hexagonal NiSe; r²SCAN; ρ$_{ab}$ (phonon-limited, 300 K) 38.59 micro-ohm cm; ρ$_{ph}$(300 K) along c 22.40 micro-ohm cm; e-ph coupling constant 0.798; electron mean free path (EMFP) at 300 K 3.806 nm
Ta2WCN2 (P-6m2); r²SCAN (remark: doubtful); ρ$_{ab}$ (phonon-limited, 300 K) 69.63 micro-ohm cm; ρ$_{ph}$(300 K) along c 417.9 micro-ohm cm; e-ph coupling constant 0.466; electron mean free path (EMFP) at 300 K 5.046 nm
RuRhAl$_{2}$ (P4/mmm), 1/1 superlattice; r²SCAN; ρ$_{ab}$ (phonon-limited, 300 K) 5.870 micro-ohm cm; ρ$_{ph}$(300 K) along c 4.558 micro-ohm cm; e-ph coupling constant 0.198; electron mean free path (EMFP) at 300 K 23.29 nm
hcp Zn (P6$_{3}$/mmc); r²SCAN; ρ$_{ab}$ (phonon-limited, 300 K) 5.603 micro-ohm cm; ρ$_{ph}$(300 K) along c 6.503 micro-ohm cm; e-ph coupling constant 0.434; electron mean free path (EMFP) at 300 K 16.99 nm [lab value: resistivity 5.9 μΩ cm (hexagonal, single crystal, in the basal plane, 298 K), resistivity 6.1 μΩ cm (single crystal, along c), electron–phonon coupling constant 0.38 (by McMillan's formula, from measured Tc with mu* = 0.13)]
NaCl-type ScAs, biaxially strained by +1% in the (001) plane; r²SCAN; ρ$_{ab}$ (phonon-limited, 300 K) 19.76 micro-ohm cm; ρ$_{ph}$(300 K) along c 18.16 micro-ohm cm; e-ph coupling constant 0.102; electron mean free path (EMFP) at 300 K 29.87 nm [lab value: unstrained ScAs (Fm-3m): resistivity 219 μΩ cm (powder, 300 K, four-lead)]
Ta (Im-3m), +3% biaxial strain parallel to (001), zero out-of-plane strain; PBEsol; ρ$_{ab}$ (phonon-limited, 300 K) 16.90 micro-ohm cm; ρ$_{ph}$(300 K) along c 15.88 micro-ohm cm; e-ph coupling constant 1.078; electron mean free path (EMFP) at 300 K 2.980 nm [lab value: unstrained Ta (Im-3m): resistivity 13.5 μΩ cm (bulk), resistivity 13 μΩ cm (293 K), electron–phonon coupling constant 0.69 (empirical, from tunnelling, Tc and specific heat)]
ZrTa$_{2}$C$_{3}$ (P-3m1); r²SCAN; ρ$_{ab}$ (phonon-limited, 300 K) 21.14 micro-ohm cm; ρ$_{ph}$(300 K) along c 19.81 micro-ohm cm; e-ph coupling constant 0.680; electron mean free path (EMFP) at 300 K 5.237 nm
NbTiCN (P3m1), keeping the NbWCN lattice; PBEsol (remark: doubtful); ρ$_{ab}$ (phonon-limited, 300 K) 71.65 micro-ohm cm; ρ$_{ph}$(300 K) along c 155.5 micro-ohm cm; e-ph coupling constant 1.123; electron mean free path (EMFP) at 300 K 1.318 nm